DFT-HSE06 run on Mg₃₈GeO₄₀ (Pm, monoclinic) finished: volume per atom = 9 Å³ per atom
DFT-r2SCAN run on ZnPt₃O₆ (Cmmm, orthorhombic) finished: volume per atom = 11 Å³ per atom
DFT-r2SCAN run on NaSr₂YMg₈N₈ (C2/m, monoclinic) finished: volume per atom = 14 Å³ per atom
DFT-PBEsol run on NbW₂B (Cmcm, orthorhombic) finished: volume per atom = 13 Å³ per atom
DFT-r2SCAN run on ZrSiSe (P4/nmm, tetragonal) finished: volume per atom = 19 Å³ per atom [expt.: volume = 18.30 Å³/atom (diffraction)]
r2SCAN+rVV10 run on KPb14MoS16 (I4/mmm) finished: volume per atom = 26 Å³ per atom
HSE06+D3 run on Ba₂AsF (Pbca, orthorhombic) finished: volume per atom = 29 Å³ per atom
DFT-r2SCAN run on Cu₆NbO₈ (I422, tetragonal) finished: volume per atom = 13 Å³ per atom
DFT-r2SCAN run on Ti₅O (C2/c, monoclinic) finished: volume per atom = 15 Å³ per atom
DFT-r2SCAN run on ZnScGaTiO6 (P21/m) finished: volume per atom = 12 Å³ per atom
DFT-HSE06 run on Mg₃HfTa₆O₂₀ (Cmmm, orthorhombic) finished: volume per atom = 12 Å³ per atom
DFT-r2SCAN run on Ca₂Ta₈C₉ (R3̄m, rhombohedral) finished: volume per atom = 13 Å³ per atom